1. SnPN3 [Amm2]: r²SCAN formation energy per atom -0.09 eV atom⁻¹
2. diplatinum silicide [I4/mmm, No. 139], (001) in-plane biaxial strain of +0.5%: r²SCAN average DOS within approximately ±0.2 eV of the Fermi level 0.252 states/eV per atom, mean Fermi velocity ⟨vF⟩ 10.49 10⁵ m/s, E(ε) − E(0) 0.746 meV atom⁻¹, avg. in-plane stress (+ = tension) 1.518 GPa
3. BaSrHf2O6 [P4/mmm], -0.8% uniaxial strain along [100]: CHGNet 0.3.0+D3(BJ) (machine-learned potential) volume 14.3 Å³/atom
4. zinc-blende indium phosphide [F-43m, No. 216], ε_[110] = -2.25%, uniaxial: optB88-vdW volume 26.4 Å³/atom; vs experiment: unstrained InP (F-43m): volume 25.41 Å³/atom (diffraction)
5. ordered Cd0.5Zn0.5Se [P3m1, No. 156]: LDA volume 24.4 Å³/atom
6. Ti3IrSi4 [Pm, No. 6], ε_[001] = -3%, uniaxial: PET-OMat-S (machine-learned potential) E(ε) − E(0) 4.680 meV atom⁻¹, uniaxial stress σ (positive in tension) -3.559 GPa
7. CrFeNi2 [Pmmm, No. 47], (001) in-plane biaxial strain of +0.8%: MEAM (force field) volume 11.5 Å³/atom
8. ordered Zr0.5Ti0.5Te2, 2D slab: WC average DOS within approximately ±0.2 eV of the Fermi level 0.419 states/eV per atom
9. ordered Hf0.25Zr0.75N [Pm-3m, No. 221], fixed HfTi3N4 cell: GGA-PBE average DOS within approximately ±0.2 eV of the Fermi level 0.269 states/eV per atom
10. RbYCdN2 [P222, No. 16]: PET-MAD-S 1.6 (machine-learned potential) volume 24.7 Å³/atom
11. Pt2CoNiSi4 [Pm]: PET-OMat-S (machine-learned potential) volume 13.7 Å³/atom
12. CaAgP [P-62m, No. 189]: AM05 computed energy gap 0.00 eV
13. InGaAlN3 [Cm, No. 8], sheared by +3.38% between the [001] and [010] axes: r²SCAN computed min. direct gap 1.309 eV
14. AuAlSe2 [P3m1, No. 156]: PET-MAD-S 1.6 (machine-learned potential) volume 25.4 Å³/atom
15. Mg6N2PSb [P4/mmm, No. 123], ε_[110] = -3.6%, uniaxial: GGA-PBEsol E(ε) − E(0) 11.86 meV atom⁻¹, uniaxial stress σ (positive in tension) -7.022 GPa
16. InAuSb2 [P-4m2, No. 115]: rSCAN average DOS within approximately ±0.2 eV of the Fermi level 0.474 states/eV per atom, mean Fermi velocity ⟨vF⟩ 7.161 10⁵ m/s
17. ordered Zr0.5Ti0.5H [Pm, No. 6]: GGA-PBEsol (remark: doubtful: it includes the strain energy of another functional's geometry) formation energy per atom -0.43 eV atom⁻¹
18. SrLaInO4 [I4mm]: GW (G0W0@PBE) computed min. direct gap 5.168 eV
19. K2HF [P4/mmm, No. 123]: GGA-PBEsol unit cell dimension a 3.834 Å, c 5.408 Å, mass density 2.052 g/cm³, avg. NN distance rNN 2.704 Å, smallest first-neighbour distance of hydrogen 2.704 Å, maximum distance from H to its first-shell neighbors 2.711 Å
20. NbWMo2S8 [P3m1, No. 156], (0001) in-plane biaxial strain of +1.5%: PBE+D3(BJ) volume 18.1 Å³/atom
21. ordered Ga0.5Al0.5P [P-4m2, No. 115], (001) in-plane biaxial strain of +1.5%: GFN1-xTB (tight binding) lowest zone-center optical phonon frequency (negative if imaginary) 83.97 cm⁻¹
22. mercury(I) oxide [Pn-3m, No. 224]: HSE03 computed energy gap 0.00 eV
23. marcasite ruthenium diphosphide: GGA-PBE computed energy gap 0.49 eV; vs experiment: band gap 1.0 eV (powder, 300 K, handbook value)
24. Ba2HgH6 [I4/mmm, No. 139]: AM05 (remark: doubtful: it includes the strain energy of another functional's geometry) formation energy per atom -0.27 eV atom⁻¹